DFT results

Task: estimate the r2SCAN meta-GGA result for Al4PAs3 (P-4m2) (+2% biaxial strain in the (001) plane).
Answer: lattice strain perpendicular to the (001) planes -1.963 %

Q: What does DFT (PBEsol) give for Nb3VCN3 (P3m1, trigonal)?
A: The volume is 10 Å³ per atom.

Task: estimate the r2SCAN meta-GGA result for B3PAsSb (P3m1).
Answer: E_f 0.0 eV atom⁻¹

Task: estimate the DFT (PBEsol) result for TiNa2K2Te4 (C222, orthorhombic) (biaxial ε_∥ = -1%, (100) plane).
Answer: lowest Γ-point phonon frequency excluding acoustic modes (imaginary reported as negative) -26.87 1/cm

Task: estimate the TASK result for Cu2InAlSe4 (I-42m).
Answer: CBM effective mass 0.16 m_0

Task: estimate the DFT (PBEsol) result for VFe3 (I4/mmm) (remark: doubtful).
Answer: net magnetization 1.3 Bohr magnetons per atom

Task: estimate the DFT (PBEsol) result for Al3In3As4Sb2 (Cm, monoclinic).
Answer: θ_D^el 262.8 K

Q: What does DFT (PBEsol) give for Ti2Si2O7 (C2/m, monoclinic)?
A: The lowest Γ-point phonon frequency excluding acoustic modes (imaginary reported as negative) is 89.36 1/cm.

Q: What does SevenNet-l3i5 (machine-learned potential) give for La4Ba3S9 (R3, rhombohedral)?
A: The B_0 is 46 GPa.

Q: What does PET-MAD-S 1.6 (machine-learned potential) give for Th4N4I3Br (I4mm, tetragonal)?
A: The volume is 27 Å³ per atom.

Task: estimate the r2SCAN meta-GGA result for layered perovskite TiSr2O4 (applied [100]–[001] shear of +1.5%).
Answer: static k value 59
When unstrained TiSr2O4 (I4/mmm) is measured, the static permittivity is 37 (ceramic, microwave frequency).

Q: What does HSE06 hybrid DFT give for ZrBaF6 (Fm-3m, cubic)?
A: The E_f is -4.0 eV atom⁻¹.

Q: What does DFT-LDA give for MgCd3Te2SSe (Pm)?
A: The E_f is -0.6 eV atom⁻¹.

Task: estimate the SCAN result for MoNb2 (Cmcm, orthorhombic).
Answer: calculated E_gap 0.0 eV

Q: What does r2SCAN meta-GGA give for Al3Zn (I4/mmm, tetragonal) (remark: without LO-TO splitting)?
A: The highest Γ-point phonon frequency is 314 1/cm.

Q: What does DFT (PBEsol) give for BeHg3Se2Te2 (R3m, rhombohedral)?
A: The E_f is -0.1 eV atom⁻¹.

Q: What does GLLB-SC give for Cd3MgSTe3 (P3m1, trigonal)?
A: The calculated minimum direct energy gap is 1.793 eV.

Q: What does r2SCAN meta-GGA give for K2S2O5 (P21/m, monoclinic)?
A: The volume is 18 Å³ per atom.
As measured, it has a volume of 17.50 Å³/atom (diffraction).

Q: What does HSE06 hybrid DFT give for TaAgCl6 (R-3, rhombohedral) (+1.5% biaxial strain in (0001), no Poisson relaxation)?
A: The mean NN distance is 2.413 Å, the smallest first-neighbour distance of chlorine is 2.356 Å and the longest center-to-vertex distance in the Cl coordination polyhedron is 2.356 Å.

Task: estimate the DFT-LDA result for AuNbTi (P4/nmm, tetragonal).
Answer: E_f -0.3 eV atom⁻¹

Q: What does r2SCAN meta-GGA give for Ag6SrF8 (R-3, rhombohedral) (-3% axial strain in the [1-100] direction) (remark: doubtful)?
A: The static k value is 10.

Task: estimate the r2SCAN meta-GGA result for AlCuCo2 (I4/mmm, tetragonal).
Answer: net magnetization 0.7 Bohr magnetons per atom

Task: estimate the r²SCAN+D3(BJ)-ATM result for Cd5S2SeTe2 (R3m, rhombohedral).
Answer: CBM effective mass 0.11 m_0

Q: What does DFT (PBEsol) give for LuRhH6 (R-3m)?
A: The B_0 is 89 GPa.

Q: What does WC give for SnPb3S3Se (Pmmm)?
A: The calculated E_gap is 0.0 eV.

Task: estimate the HSE06 hybrid DFT result for TiTl2Br6 (C2/m, monoclinic).
Answer: volume 33 Å³ per atom

Q: What does MEAM (force field) give for Mn3Fe5 (R32)?
A: The volume is 12 Å³ per atom.

Task: estimate the DFT (PBEsol) result for TaNi5 (P-62m) (-4.5% uniaxial strain along [0001]) (remark: doubtful: the average over energy may be far from the value at the Fermi level itself, and can even change the other way).
Answer: DOS within ~0.2 eV of E_F 0.741 states/eV per atom

Task: estimate the LAK result for ZnCd5Te6 (P31m) (remark: doubtful: it includes the strain energy of another functional's geometry).
Answer: E_f -0.6 eV atom⁻¹

Task: estimate the TASK result for CaBa2Cl6 (P-62m, hexagonal).
Answer: hole conductivity effective mass (directional harmonic mean) 1.414 m_0

Task: estimate the r²SCAN+D3(BJ)-ATM result for InTlRb2O4 (P2/m, monoclinic) (remark: doubtful).
Answer: hole conductivity effective mass (directional harmonic mean) 1.239 m_0

Q: What does HSE06 hybrid DFT give for PtAg5 (Pmmm, orthorhombic)?
A: The DOS within ~0.4 eV of E_F is 0.245 states/eV per atom.